Computed values

Within r2SCAN+rVV10, a K dopant on a Hf site (K_Hf) in 1T-HfTe2 [#164] (1 in every 9 substituted) is found to have a lattice constant a of 4.027 Å, a lattice constant c of 6.708 Å, a mean distance from the doped site to its 6 nearest neighbours of 3.186 Å and a change in volume per atom of 1.900 %.
Within DFT (PBEsol), the uranium cobalt oxide UCoO4 [#74] is found to have a lattice constant a of 6.476 Å, a lattice constant b of 6.831 Å and a lattice constant c of 6.276 Å. As measured, UCoO4 (Imma) has a = 6.497, b = 6.952, c = 6.497 Å (on the paper's own axes).
Within HSE06 hybrid DFT, HIOSr [#62] is found to have a lattice constant a of 7.763 Å, a lattice constant b of 4.252 Å, a lattice constant c of 10.97 Å, a density of 4.248 g/cm³, a mean distance to the nearest neighbour of 1.861 Å and a shortest distance between two atoms of 0.962 Å. Measurements on it find a = 7.729 Å (synchrotron X-ray powder diffraction, on the paper's own axes).
Within r2SCAN meta-GGA, Ti3Fe8Pt [P3m1] (remark: doubtful) is found to have a lattice constant a of 4.823 Å and a lattice constant c of 7.834 Å.
BaAg2In2 [P4/nmm] was studied in r2SCAN meta-GGA, where its lattice constant a equals 4.841 Å, its lattice constant c equals 11.53 Å, its density equals 7.165 g/cm³, its mean distance to the nearest neighbour equals 2.994 Å and its shortest distance between two atoms equals 2.794 Å.
Bi substituting for Ge (next to 4 Ge, 1 Nb, 5 Si and 4 Ti) in Ti3NbGe5Si3 [P2] (1 in 15) was studied in r2SCAN meta-GGA, where its lattice constant a equals 4.980 Å, its lattice constant b equals 8.579 Å, its lattice constant c equals 5.035 Å, its mean distance from the doped site to its 14 nearest neighbours equals 2.984 Å and its change in volume per atom equals 2.312 %.
NiAu2Zn3 intermetallic [#123] was studied in r2SCAN meta-GGA, where its lattice constant a equals 3.007 Å, its lattice constant c equals 9.465 Å, its density equals 12.59 g/cm³, its mean distance to the nearest neighbour equals 2.611 Å and its shortest distance between two atoms equals 2.497 Å.
Be substituting for Al in WAl12 [Im-3] (8.33% Be) was studied in r2SCAN meta-GGA, where its lattice constant a equals 7.484 Å, its mean distance from the doped site to its 11 nearest neighbours equals 2.746 Å and its change in volume per atom equals -2.164 %.
Within r2SCAN meta-GGA, B6C [#166] is found to have a lattice constant a of 5.542 Å and a lattice constant c of 12.21 Å.
Within r2SCAN meta-GGA, a Ra dopant on a Rb site (Ra_Rb) (next to 3 Cu, 4 K, 4 Rb and 3 Sb) in rubidium potassium copper antimonide Rb3K2CuSb2 [#166] (1 in every 12 substituted) is found to have a lattice constant a of 6.078 Å, a lattice constant c of 28.63 Å, a mean distance from the doped site to its 14 nearest neighbours of 3.961 Å and a change in volume per atom of 1.075 %.
Within r2SCAN meta-GGA, a S dopant on an O site (S_O) (site 1 of 4) in magnesium zinc oxide Mg7ZnO8 [#47] (1 in every 16 substituted) is found to have a lattice constant a of 3.037 Å, a lattice constant b of 6.067 Å, a lattice constant c of 8.537 Å, a mean distance from the doped site to its 6 nearest neighbours of 2.299 Å and a change in volume per atom of 5.703 %.
Within r2SCAN meta-GGA, an Al dopant on a Pb site (Al_Pb) (site 1 of 3) in strontium lead titanium oxide SrPb3Ti4O12 [#38] (1 in every 6 substituted) is found to have a lattice constant a of 7.703 Å, a lattice constant b of 7.667 Å, a lattice constant c of 8.874 Å, a mean distance from the doped site to its 4 nearest neighbours of 1.795 Å and a change in volume per atom of 1.726 %.
Ta2NbMo5 [I4/mmm] was studied in r2SCAN meta-GGA, where its lattice constant a equals 4.526 Å, its lattice constant c equals 12.80 Å, its density equals 11.84 g/cm³, its mean distance to the nearest neighbour equals 2.765 Å and its shortest distance between two atoms equals 2.759 Å.
A Bi dopant on an As site (Bi_As) in aluminum arsenide AlAs (1 in every 27 substituted) was studied in r2SCAN meta-GGA, where its lattice constant a equals 5.703 Å, its mean distance from the doped site to its 4 nearest neighbours equals 2.640 Å and its change in volume per atom equals 1.286 %.
Within r2SCAN meta-GGA, TaAu5 intermetallic [#38] is found to have a lattice constant a of 4.819 Å, a lattice constant b of 2.844 Å and a lattice constant c of 15.29 Å.
Within r2SCAN meta-GGA, an As dopant on a N site (As_N) in N12P6SeZn4 [#217] (1 in every 24 substituted) is found to have a lattice constant a of 8.315 Å, a mean distance from the doped site to its 2 nearest neighbours of 2.173 Å and a change in volume per atom of 3.252 %.
A Sn dopant on a Ga site (Sn_Ga) in Sc2Ru4GaAl intermetallic [#123] (1 in every 4 substituted) was studied in r2SCAN meta-GGA, where its lattice constant a equals 4.390 Å, its lattice constant c equals 6.212 Å, its mean distance from the doped site to its 8 nearest neighbours equals 2.737 Å and its change in volume per atom equals 1.347 %.
Fe3Co5 intermetallic [#166] was studied in r2SCAN meta-GGA, where its lattice constant a equals 3.999 Å and its lattice constant c equals 19.59 Å.
A Bi dopant on a Te site (Bi_Te) in a sheet of MoSeTe (1 in every 12 substituted) was studied in r2SCAN meta-GGA, where its lattice constant a equals 3.414 Å, its lattice constant b equals 5.941 Å, its height between the outermost atoms equals 3.995 Å, its mean distance from the doped site to its 3 nearest neighbours equals 2.883 Å and its change in area per atom equals -0.449 %.
Within r2SCAN meta-GGA, GaAlAsSb [R3m] is found to have a lattice constant a of 4.186 Å and a lattice constant c of 41.03 Å.
BaSrCu2S2F2 [P4mm] was studied in r2SCAN meta-GGA, where its lattice constant a equals 4.012 Å and its lattice constant c equals 8.880 Å.
Within r2SCAN meta-GGA, the titanium cobalt antimonide Ti6CoSb2 [#189] is found to have a lattice constant a of 7.279 Å and a lattice constant c of 3.392 Å.
Within r2SCAN meta-GGA, an Al dopant on a Ti site (Al_Ti) in D019 InTi3 (1 in every 18 substituted) is found to have a lattice constant a of 5.915 Å, a lattice constant c of 4.769 Å, a mean distance from the doped site to its 12 nearest neighbours of 2.933 Å and a change in volume per atom of -0.222 %.
SrCaPtAl intermetallic [#160] was studied in r2SCAN meta-GGA, where its lattice constant a equals 4.302 Å, its lattice constant c equals 23.73 Å, its density equals 4.582 g/cm³, its mean distance to the nearest neighbour equals 2.860 Å and its shortest distance between two atoms equals 2.484 Å.
Cd substituting for In (10-fold site) in Zn2In3 [P63/mmc] (1 in 18) was studied in r2SCAN meta-GGA, where its lattice constant a equals 4.481 Å, its lattice constant c equals 12.85 Å, its mean distance from the doped site to its 10 nearest neighbours equals 3.083 Å and its change in volume per atom equals -0.602 %.
CuGeSiTi [#129] was studied in r2SCAN meta-GGA, where its lattice constant a equals 3.607 Å and its lattice constant c equals 8.724 Å.
Within r2SCAN+rVV10, As2GeTe4 [#8] is found to have a lattice constant a of 7.081 Å, a lattice constant b of 4.076 Å, a lattice constant c of 13.77 Å, a density of 6.212 g/cm³, a mean distance to the nearest neighbour of 2.836 Å and a mean distance from Ge to its 3 nearest neighbours of 2.778 Å. As measured, As2GeTe4 (trigonal, R-3m) has a density of 6.26 g/cm³ (X-ray density).
Within r2SCAN meta-GGA, a Te dopant on a Sn site (Te_Sn) in strontium tin oxide Sr2SnO4 [#138] (1 in every 4 substituted) is found to have a lattice constant a of 5.851 Å, a lattice constant c of 12.49 Å, a mean distance from the doped site to its 6 nearest neighbours of 2.142 Å and a change in volume per atom of 2.651 %.
Within r2SCAN meta-GGA, a Ca dopant on a Mg site (Ca_Mg) (site 3 of 3) in Mg5In intermetallic [#12] (1 in every 45 substituted) is found to have a lattice constant a of 13.27 Å, a lattice constant b of 4.515 Å, a lattice constant c of 4.539 Å, a mean distance from the doped site to its 12 nearest neighbours of 3.269 Å and a change in volume per atom of 1.200 %.
Within r2SCAN meta-GGA, a Ge dopant on an Al site (Ge_Al) in MgSc2Ru4Al intermetallic [#123] (1 in every 4 substituted) is found to have a lattice constant a of 4.406 Å, a lattice constant c of 6.249 Å, a mean distance from the doped site to its 8 nearest neighbours of 2.640 Å and a change in volume per atom of -0.009 %.
CaB2N4H16 [C2/m] was studied in rVV10, where its lattice constant a equals 9.826 Å, its lattice constant b equals 8.514 Å and its lattice constant c equals 4.622 Å.
Within DFT (PBEsol), Cu substituting for Ir in L12 TaIr3 [Pm-3m] (1 in 24) is found to have a lattice constant a of 3.879 Å, a mean distance from the doped site to its 12 nearest neighbours of 2.741 Å and a change in volume per atom of -0.343 %.